Task: estimate the r²SCAN+U result for Cs₂InPu₃O₁₂ (C2/m, no. 12).
Answer: electrons per atom (filled shells, Pu 6d) 1.6, band centre from the valence band top (filled shells, Pu 6d) -3.59 eV, electrons per atom (filled shells, Pu 5f) 4.7, band centre from the valence band top (filled shells, Pu 5f) -1.99 eV, electrons per atom (filled shells, O 2p) 4.5 and band centre from the valence band top (filled shells, O 2p) -2.55 eV

Q: What does r2SCAN give for MnRh₄ (I4/m, no. 87)?
A: The mean Bader basin volume (Mn) is 9.9 Å³ and the mean Bader basin volume (Rh) is 14.7 Å³.

Q: What does r²SCAN+U shifted to the HSE06 gap give for NaMn(AsO4)(CO3) (P21)?
A: The refractive index at long wavelengths is 1.82, the electronic permittivity is 3.30, the refractive index at 589 nm is 1.89, the birefringence at long wavelengths is 0.206, the birefringence at 589 nm is 0.259 and the Abbe number is 14.

Q: What does r2SCAN give for MnPd₄PtP (P4/mmm, no. 123)?
A: The nearest neighbours (Pd–P) is 2.41 Å and the nearest neighbours (Mn–Pt) is 2.76 Å.

Task: estimate the r2SCAN result for RhPdGa2 (C2/m).
Answer: unscreened plasma energy of free electrons 4.74 eV, least unscreened plasma energy over polarisations 3.89 eV, lowest plasmon 18.62 eV, plasmonic quality −ε1/ε2 at 633 nm 0.02, sunlight absorbed by an opaque piece 42 % and daylight through a 10 nm film 28 %

Task: estimate the r2SCAN result for Li2Mg3Cl8 (C2/m).
Answer: distance to the next valence band 0.08 eV

Q: What does r2SCAN give for Mn2Ge (I4/mmm)?
A: The unscreened plasma energy of free electrons is 2.95 eV, the least unscreened plasma energy over polarisations is 2.08 eV, the lowest plasmon is 17.53 eV, the sunlight absorbed by an opaque piece is 44 %, the daylight through a 10 nm film is 23 % and the width of hyperbolic range is 0.00 eV.

Q: What does r²SCAN+U give for RbFeTeO₆ (P312, no. 149)?
A: The hole mass (in the ab plane) is 7.3 m_e and the hole mass (along c) is 29 m_e.

Q: What does r²SCAN+U shifted to the HSE06 gap give for Zn₂NiV₃O₈ (C2, no. 5)?
A: The refractive index at long wavelengths is 2.31, the electronic permittivity is 5.34, the refractive index at 589 nm is 3.76, the birefringence at long wavelengths is 0.366, the birefringence at 589 nm is 2.901 and the onset of direct absorption at 1 per μm is 1.99 eV.

Task: estimate the r²SCAN+U shifted to the HSE06 gap result for BaCd₂CoF₈ (P2/m, no. 10).
Answer: onset of direct absorption at 1 per μm 5.39 eV, calculated onset above band gap 1.79 eV, onset of direct absorption at 10 per μm 6.56 eV, direct absorption at 589 nm 0.00 per μm and efficiency of an ideal solar cell 0.5 μm thick by direct absorption 0.0 %

Q: What does r2SCAN give for Y₂TiIr₃Ge₄ (P-4m2, no. 115)?
A: The formation energy is -0.81 eV/atom.

Task: estimate the r2SCAN result for gamma′-Fe₃NiN.
Answer: states at the Fermi level 0.73 per eV per atom

Task: estimate the r2SCAN result for Ti4MnBi2 (I4/mcm).
Answer: electrons per atom (filled shells, Ti 3d) 2.9, band centre from the Fermi level (filled shells, Ti 3d) -1.79 eV, electrons per atom (filled shells, Mn 3d) 5.8, band centre from the Fermi level (filled shells, Mn 3d) -2.56 eV, electrons per atom (filled shells, Bi 6s) 1.7 and band centre from the Fermi level (filled shells, Bi 6s) -11.45 eV

Task: estimate the r2SCAN result for Y3Au4Al7 (C2/m).
Answer: states at the Fermi level per eV per atom of its element (Y 4d) 0.53, states at the Fermi level per eV per atom of its element (Au 5d) 0.061 and states at the Fermi level per eV per atom of its element (Al 3p) 0.20

Task: estimate the r2SCAN result for ZrTiPd₂Sn₂ (Pm, no. 6).
Answer: elastic constant (C44) 64.5 GPa, elastic constant (C55) 64.8 GPa, elastic constant (C66) 45.9 GPa, elastic constant (C15) 0.1 GPa, elastic constant (C25) 0.0 GPa and elastic constant (C35) -0.2 GPa

Task: estimate the r²SCAN+rVV10 shifted to the HSE06 gap result for CsOsHBr₆ (P-1, no. 2).
Answer: refractive index at long wavelengths 2.23, electronic permittivity 4.96, refractive index at 589 nm 2.41, birefringence at long wavelengths 0.300, birefringence at 589 nm 0.650 and onset of direct absorption at 1 per μm 1.43 eV

Q: What does r2SCAN give for Sc5Al2Bi (I4/mcm)?
A: The states at the Fermi level per eV per atom of its element (Sc 3d) is 0.86, the states at the Fermi level per eV per atom of its element (Al 3p) is 0.19, the states at the Fermi level per eV per atom of its element (Bi 6s) is 0.010 and the states at the Fermi level per eV per atom of its element (Bi 6p) is 0.038.

Task: estimate the r2SCAN result for HfZrBiP (P-6m2, no. 187).
Answer: plasma frequency 2.36 eV, rms Fermi velocity 4.33 ×10⁵ m/s, resistivity times mean free path 42.9 ×10⁻¹⁶ Ω m², lowest plasma frequency 2.15 eV, highest plasma frequency 2.45 eV and resistivity times mean free path along best axis 39.6 ×10⁻¹⁶ Ω m²

Q: What does r2SCAN give for TaMo₄ (I4/mmm, no. 139)?
A: The states at the Fermi level is 0.37 per eV per atom.

Q: What does r²SCAN+U give for La₄MgMn₃O₁₂ (P-1, no. 2)?
A: The magnetisation is 0.54 T and the spin polarisation at Fermi level is 100 %.

Q: What does r²SCAN+rVV10 give for AuAlTe₂ (Ibam, no. 72)?
A: The elastic constant (C44) is 17.0 GPa, the elastic constant (C55) is 16.7 GPa and the elastic constant (C66) is 18.7 GPa.

Q: What does r²SCAN+U give for vanadium fluorophosphate (P-1, no. 2)?
A: The mean Bader charge (V) is 2.37 e, the mean Bader charge (P) is 3.90 e, the mean Bader charge (O) is -1.40 e and the mean Bader charge (F) is -0.68 e.

Task: estimate the r2SCAN result for HfRhPtCu (Pmmm, no. 47).
Answer: mean Bader basin volume (Hf) 11.8 Å³, mean Bader basin volume (Rh) 16.9 Å³, mean Bader basin volume (Pt) 19.4 Å³ and mean Bader basin volume (Cu) 11.8 Å³

Q: What does r2SCAN give for Nb3MoRu2 (Cmmm)?
A: The plasma frequency is 4.45 eV, the rms Fermi velocity is 4.38 ×10⁵ m/s, the resistivity times mean free path is 12.5 ×10⁻¹⁶ Ω m², the lowest plasma frequency is 3.32 eV, the highest plasma frequency is 4.99 eV and the resistivity times mean free path along best axis is 9.68 ×10⁻¹⁶ Ω m².

Q: What does r2SCAN give for Ba₆PtIn₂ (P2₁/c, no. 14)?
A: The calculated band gap is 0.00 eV.

Task: estimate the HSE06 result for Rh(O2)F4 (P-1).
Answer: calculated least direct gap 0.75 eV

Task: estimate the r2SCAN result for cubic double perovskite Ba₂CaReO₆.
Answer: volume 14.7 Å³/atom
Experiment gives it a volume of 14.66 Å³/atom (diffraction).

Task: estimate the r2SCAN result for Cr₃N₂ (R-3c, no. 167).
Answer: colour CIELAB (L*) 78, colour CIELAB (a*) -1, colour CIELAB (b*) 4 and colour CIELAB (C*) 4

Task: estimate the r²SCAN+rVV10 result for Ag₃Sn₂GeTe₆ (C2/m, no. 12).
Answer: elastic constant (C44) 42.1 GPa, elastic constant (C55) 24.6 GPa, elastic constant (C66) 21.5 GPa, elastic constant (C15) 9.8 GPa, elastic constant (C25) -5.1 GPa and elastic constant (C35) -2.4 GPa

Q: What does HSE06 give for RbZn₂(HPO₄)(PO₄) (P-1, no. 2)?
A: The calculated band gap is 5.96 eV.

Q: What does r2SCAN give for TcO(SO₄) (C2/c, no. 15)?
A: The formation energy is -1.44 eV/atom.

Task: estimate the HSE06 result for cesium tetraperoxotantalate (I-42m, no. 121).
Answer: calculated band gap 5.42 eV